Calculated properties

compound; symmetry; method; theoretical energy gap [eV]; measured
WMoSe2S2; P3m1, #156; PBE0@PBE; 1.8; WMoSe2S2 (alloy, P63/mmc): optical gap = 1.74 eV (nanostructure, UV-Vis absorbance)